Simulation summary

Calculations on VTiGe2 in Immm with DFT (PBE) yield a volume per atom of 15 A^3/atom. With PET-MAD-S 1.6 (machine-learned potential), we obtain for BaSrMg₄P₄ in P3̄m1, trigonal a C44 of 46.69 GPa. In the lab, unstrained WP2 (C2/m) shows a volume of 14.60 Å³/atom (diffraction). With PET-MAD-S 1.6 (machine-learned potential), we obtain for α-tungsten diphosphide (uniaxially strained by -1.2% along [001]) a volume per atom of 15 A^3/atom. With HSE06@PBE, we obtain for HfWO₅ in Pmm2, orthorhombic (biaxial ε_∥ = +2%, (001) plane) a calculated direct band gap of 1.737 eV. Calculations on Al₂TaNbO₈ in Cm, monoclinic (biaxial ε_∥ = +1.2%, (010) plane) with HSE06@PBE yield a calculated band gap of 5.7 eV. Experiment gives unstrained Si (Si(IV), hexagonal hP4, P63/mmc) a = 3.8, c = 6.28 Å (293 K, metastable phase). Experiment gives unstrained Si (phase not stated) a density of 2.33 g/cm³ (p+ diffused layer). With DFT (PBE), we obtain for hexagonal diamond Si in P63/mmc (-0.5% biaxial strain in the (10-10) plane) a c lattice constant of 6.331 Å, a mass density of 2.302 g cm⁻³, a mean NN distance of 2.356 Å, a min. Si–1NN distance of 2.356 Å, a maximum distance from Si to its first-shell neighbors of 2.371 Å and a strain perpendicular to the (101̄0) plane of 0.230 %. Calculations on ordered W₀.₇₅Mo₀.₂₅O₃ in P4/mmm, tetragonal with DFT (PBEsol) yield a calculated direct band gap of 0.268 eV. With PBE0, we obtain for Ba₂ZrTiO₆ in P4/mmm, tetragonal (biaxial ε_∥ = +3%, (110) plane) a calculated direct band gap of 4.253 eV. With PBE+D3(BJ), we obtain for WReS₂Se₂ in P6̄m2, hexagonal (pressurized to 6 GPa) a near-E_F spin polarization of 8.15 % and a maximum site-projected spin moment of 0.331 μB. With PBE+U, we obtain for Mn4Sb2Sn2O13 in P1 a maximum site-projected spin moment of 4.620 μB. Calculations on LiAg7 in Fm-3m with DFT (LDA) yield a min. optical phonon freq. at Γ (imag. as negative) of 68.41 1/cm. With DFT (PBEsol), we obtain for Al₂P₃ in C2/m, monoclinic an average Al-site bond length (2 nearest neighbors) of 2.499 Å. Calculations on GeSiCSn in P3m1, trigonal with PET-OMat-S (machine-learned potential) yield a ΔH_f of 0.5 eV/atom. With AM05, we obtain for GeSi₂ in Cm, monoclinic (pressurized to 2 GPa) (remark: doubtful) an effective mass of electrons of 0.29 m0. With HSE03, we obtain for PZT 50/50 in P4/mmm, tetragonal (pressurized to 12 GPa) a calculated band gap of 2.6 eV. Calculations on InGaPAs in R3m (-1.5% biaxial strain in the (0001) plane) with DFT (PBE) yield an a-axis length of 4.079 Å, a c lattice constant of 20.43 Å, a mass density of 4.915 g cm⁻³, a mean NN distance of 2.447 Å, a min. P–1NN distance of 2.379 Å and a maximum distance from P to its first-shell neighbors of 2.534 Å.